At the DFT (PBEsol) level, Rh (space group Fm-3m, no. 225) shows a density of states within about 0.2 eV of the Fermi level of 1.290 states/eV per atom and a mean Fermi velocity of 6.187 10⁵ m/s.
According to DFT (PBEsol), V5W2 intermetallic (space group R-3m, no. 166) has a density of states within about 0.2 eV of the Fermi level of 1.233 states/eV per atom, a shear modulus (Hill average) of 57.27 GPa, a Young's modulus (Hill average) of 158.6 GPa, an elastic constant C11 of 304.2 GPa, an elastic constant C12 of 182.9 GPa and an elastic constant C13 of 197.8 GPa.
According to hybrid DFT (HSE06), Pb2LaTaO6 (space group R-3) has an elastic constant C33 of 144.5 GPa, an elastic constant C44 of 51.90 GPa, a Poisson's ratio (Hill average) of 0.316, a longitudinal speed of sound in a polycrystal of 4.099 km/s, a transverse speed of sound in a polycrystal of 2.126 km/s and an elastic Debye temperature of 283.8 K.
At the DFT (r2SCAN) level, SrLa2Cu3Ag3 intermetallic (space group P-62m, no. 189) ([11-20] axis strained uniaxially by +1.6%) shows a lattice constant a of 7.822 Å, a lattice constant c of 3.915 Å, a density of 6.952 g/cm³, a mean distance to the nearest neighbour of 2.810 Å, a shortest distance from La to its first shell of neighbours of 3.228 Å and a longest distance from La to its first shell of neighbours of 3.306 Å.
According to DFT (r2SCAN), InGeTe2 (space group P4/mmm, no. 123) has a density of states within about 0.4 eV of the Fermi level of 0.392 states/eV per atom and an energy relative to the R-3m order of 11.17 meV/atom.
According to hybrid DFT (HSE06), barium nickel oxide (Ba2Ni3O8) (space group C2/m, no. 12) has a volume of 13.0 Å³/atom.
At the rev-vdW-DF2 level, hafnium platinum selenide (Hf3PtSe8) (space group P-3m1, no. 164) (remark: doubtful: the gap is so narrow that the bands may be crossed or inverted) shows a computed band gap of 0.12 eV.
At the DFT (r2SCAN) level, hexagonal BiK3 (space group P63/mmc, no. 194) (under 4 GPa pressure) shows a volume of 36.5 Å³/atom. When BiK3 (P63/mmc) at ambient pressure is measured, the volume is 45.17 Å³/atom (diffraction).
According to DFT (PBEsol), TiCo5Pt4 intermetallic (space group P4/mmm, no. 123) (at the lattice parameters of TiCo5Al4) has a computed band gap of 0.00 eV.
At the DFT (r2SCAN) level, UIn intermetallic (space group P4/mmm, no. 123) (remark: doubtful) shows a largest spin moment on one atom of 2.110 μB.
At the r2SCAN+D3(BJ) level, AsAlNSb (space group P3m1, no. 156) (at the lattice parameters of InAlNSb) (remark: doubtful) shows a mean Fermi velocity of 7.450 10⁵ m/s.
According to DFT-LDA, ordered Ru2Si0.5Ge0.5 (space group Pmn21, no. 31) has a density of states within about 0.4 eV of the Fermi level of 0.851 states/eV per atom.
According to DFT (r2SCAN), Zr6MnSn2 intermetallic (space group P-62m, no. 189) (under 2 GPa pressure) has a lattice constant a of 7.957 Å, a lattice constant c of 3.468 Å, a density of 7.334 g/cm³, a mean distance to the nearest neighbour of 2.821 Å, a shortest distance from Zr to its first shell of neighbours of 2.590 Å and a longest distance from Zr to its first shell of neighbours of 3.468 Å.
At the DFT (PBEsol) level, zinc beryllium sulfide (ZnBe2S3) (space group Cc, no. 9) shows a hole mass (harmonic mean over directions) of 0.459 m_e and a median energy of the optical transitions of 6.771 eV.
At the DFT (r2SCAN) level, RuNiCo6 (space group Pmm2) shows a density of states within about 0.2 eV of the Fermi level of 0.851 states/eV per atom, a spin polarisation near the Fermi level of -49.89 % and a largest spin moment on one atom of 1.870 μB.
At the mTASK level, C28H20N2O4 (space group C2/c, no. 15) (under 1.5 GPa pressure) shows a computed smallest direct gap of 1.560 eV.